Calculated properties

| Crystal | Space group | Case | Functional | Remark | Result | experiment |
|---|---|---|---|---|---|---|
| TiSiC$_2$ | P$\bar{4}$m2 | - | PBEsol on HSE06 bands + SOC | doubtful | electron mobility at 300 K (mean over directions) 710.6 cm²/(V s); electron mobility at 300 K (in the basal plane) 862.4 cm²/(V s); electron mobility at 300 K (along c) 407.0 cm²/(V s); electron mobility at 300 K (along the stress) 407.0 cm²/(V s); electron mobility at 300 K (across the stress, on average) 862.4 cm²/(V s); hole mobility at 300 K (mean over directions) 254.5 cm²/(V s) | - |
| Sc3GaN4 | Pmmm | +0.8% biaxial strain in the (010) plane | PBEsol on HSE06 bands + SOC | - | electron mobility at 300 K (mean over directions) 362.5 cm²/(V s); electron mobility at 300 K (in the strained plane, on average) 498.6 cm²/(V s); electron mobility at 300 K (normal to the strained plane) 90.38 cm²/(V s); hole mobility at 300 K (mean over directions) 185.2 cm²/(V s); hole mobility at 300 K (in the strained plane, on average) 211.3 cm²/(V s); hole mobility at 300 K (normal to the strained plane) 132.9 cm²/(V s) | - |
| ordered Ga$_{0.5}$Al$_{0.5}$N | R3m | +1% [11$\bar{2}$0] uniaxial strain | PBEsol on HSE06 bands + SOC | doubtful: the differences between the cells may be largely numerical noise or rounding | electron mobility at 300 K (mean over directions) 1460 cm²/(V s); electron mobility at 300 K (along the stress) 1555 cm²/(V s) | Ga0.5Al0.5N (alloy, P63mc): electron mobility = 33.6 cm²/(V s) (film, doped, 1.4e+18 carriers per cm³, 295 K, Hall mobility, van der Pauw Hall effect) |
| chalcopyrite MgSiP$_2$ | I$\bar{4}$2d | -0.75% [001] uniaxial strain | PBEsol on HSE06 bands + SOC | - | electron mobility at 300 K (mean over directions) 492.1 cm²/(V s); electron mobility at 300 K (along the stress) 431.3 cm²/(V s); electron mobility at 300 K (across the stress, on average) 522.5 cm²/(V s); hole mobility at 300 K (mean over directions) 282.3 cm²/(V s); hole mobility at 300 K (along the stress) 378.7 cm²/(V s); hole mobility at 300 K (across the stress, on average) 234.1 cm²/(V s) | - |
| InAl$_2$BN$_4$ | P$\bar{4}$2m | - | PBEsol on HSE06 bands + SOC | - | electron mobility at 300 K (mean over directions) 768.7 cm²/(V s); electron mobility at 300 K (in the basal plane) 869.9 cm²/(V s); electron mobility at 300 K (along c) 566.2 cm²/(V s); electron mobility at 300 K (in the strained plane, on average) 869.9 cm²/(V s); electron mobility at 300 K (normal to the strained plane) 566.2 cm²/(V s); hole mobility at 300 K (mean over directions) 188.5 cm²/(V s) | - |
| InAl$_2$N$_3$ | P3m1 | +3% [0001] uniaxial strain | PBEsol on HSE06 bands + SOC | - | electron mobility at 300 K (mean over directions) 882.8 cm²/(V s); electron mobility at 300 K (along the stress) 1094 cm²/(V s); electron mobility at 300 K (across the stress, on average) 777.2 cm²/(V s); hole mobility at 300 K (mean over directions) 23.93 cm²/(V s); hole mobility at 300 K (along the stress) 0.295 cm²/(V s); hole mobility at 300 K (across the stress, on average) 35.76 cm²/(V s) | - |
| AlSiP | P3m1 | - | PBEsol on HSE06 bands + SOC | doubtful | electron mobility at 300 K (mean over directions) 536.9 cm²/(V s) | - |
| GaAs | - | - | PBEsol on HSE06 bands + SOC | - | electron mobility at 300 K (mean over directions) 9325 cm²/(V s); hole mobility at 300 K (mean over directions) 415.4 cm²/(V s) | electron mobility = 9000 cm²/(V s) (295 K, Hall mobility), hole mobility = 400 cm²/(V s) (low field) |
| ordered Cs$_{0.5}$Rb$_{0.5}$LiS | P4mm | - | PBEsol on HSE06 bands + SOC | - | electron mobility at 300 K (mean over directions) 58.74 cm²/(V s); electron mobility at 300 K (in the basal plane) 59.40 cm²/(V s); electron mobility at 300 K (along c) 57.43 cm²/(V s) | - |
| ordered Ge$_{0.25}$Si$_{0.75}$ | Pmma | +1% [100] uniaxial strain | PBEsol on HSE06 bands + SOC | doubtful | electron mobility at 300 K (mean over directions) 958.8 cm²/(V s); electron mobility at 300 K (along the stress) 1792 cm²/(V s); electron mobility at 300 K (across the stress, on average) 542.4 cm²/(V s); hole mobility at 300 K (mean over directions) 1053 cm²/(V s); hole mobility at 300 K (along the stress) 662.6 cm²/(V s); hole mobility at 300 K (across the stress, on average) 1248 cm²/(V s) | - |
| ScSbO$_4$ | Cmmm | ε$_{biax}$ = -2% in the (010) plane | PBEsol on HSE06 bands + SOC | - | electron mobility at 300 K (mean over directions) 179.6 cm²/(V s); electron mobility at 300 K (in the strained plane, on average) 213.6 cm²/(V s); electron mobility at 300 K (normal to the strained plane) 111.8 cm²/(V s) | - |
| Te2Se | R3m | - | PBEsol on HSE06 bands + SOC | - | electron mobility at 300 K (mean over directions) 695.4 cm²/(V s); electron mobility at 300 K (in the basal plane) 815.8 cm²/(V s); electron mobility at 300 K (along c) 454.7 cm²/(V s); electron mobility at 300 K (in the strained plane, on average) 815.8 cm²/(V s); electron mobility at 300 K (normal to the strained plane) 454.7 cm²/(V s); hole mobility at 300 K (mean over directions) 76.07 cm²/(V s) | - |